Computed values

Calculations on AgBi3S6 (P-1) with vdW-DF3-opt1 yield a mean atomic volume of 24 A^3/atom. With PBEsol, we obtain for Sr5Se3STe (Cm) a mean atomic volume of 30 A^3/atom. With spline MEAM (force field), we obtain for bct Si (I4/mmm) a mean atomic volume of 21 A^3/atom. Measurements on Si (Fd-3m) find a volume of 20.02 Å³/atom (300 K, diffraction). Calculations on chalcopyrite ZnSiAs2 (external pressure of 6 GPa) with vdW-DF-cx yield a mean atomic volume of 21 A^3/atom. With HSE06, we obtain for Sc2HfZn (P4/mmm) a mean atomic volume of 21 A^3/atom. With HSE12s, we obtain for Ba2CaScSb2 (P-4m2) a mean atomic volume of 35 A^3/atom. Calculations on YMg3Pt4Sb4 (P-43m) with LDA yield a mean atomic volume of 21 A^3/atom. Calculations on MgTlF3 (Pm-3m) with PBEsol yield a mean atomic volume of 14 A^3/atom. With MS0, we obtain for AgBC4N4 (P-43m) a mean atomic volume of 19 A^3/atom. With revPBE0, we obtain for CsAlSi (P6_3/mmc) a mean atomic volume of 33 A^3/atom. Calculations on LiBO2 (Cc) with r²SCAN yield a mean atomic volume of 10 A^3/atom. Experimentally, LiBO2 (P21/c) has a volume of 9.26 Å³/atom (diffraction). Calculations on AlB3SbAs3 (Pm) with r²SCAN yield a mean atomic volume of 17 A^3/atom. With PET-MAD-S 1.6 (machine-learned potential), we obtain for Cd3ZnSe4 (P-4m2) a mean atomic volume of 27 A^3/atom. With LDA, we obtain for Rb2Ca2AsSb (P4mm) a mean atomic volume of 35 A^3/atom. Calculations on AcLaTl2S4 (P2/m) with HSE12s yield a mean atomic volume of 30 A^3/atom. With HSE06, we obtain for Co3PtAl4 (R3) (remark: doubtful) a mean atomic volume of 14 A^3/atom. With HSE06, we obtain for layered LiMoO2 (R-3m) (external pressure of 2 GPa) a mean atomic volume of 9 A^3/atom. With r²SCAN, we obtain for WO2 (Fm-3m) (-0.5% biaxial strain in the (001) plane) a mean atomic volume of 10 A^3/atom. Experimentally, unstrained WO2 (P21/c) has a volume of 11.09 Å³/atom (diffraction). Calculations on Li3POSe3 (Cm) with HSE06 yield a mean atomic volume of 19 A^3/atom. Calculations on GaAlP2 (R3m) (+1.5% isotropic strain within the (0001) plane) with r²SCAN yield a mean atomic volume of 21 A^3/atom. With PET-OMat-S (machine-learned potential), we obtain for LiIrBi2O6 (R3) (-2.4% isotropic strain within the (11-20) plane) a mean atomic volume of 13 A^3/atom. Calculations on TaVGa2 (Amm2) with r2SCAN+SOC yield a mean atomic volume of 15 A^3/atom. Calculations on Nb2O2IBr3 (P1) (ε_[010] = +2%, uniaxial) with rVV10 yield a mean atomic volume of 24 A^3/atom. With r²SCAN, we obtain for Sc2Se3 (Pnma) (+3% isotropic strain within the (001) plane) a mean atomic volume of 22 A^3/atom.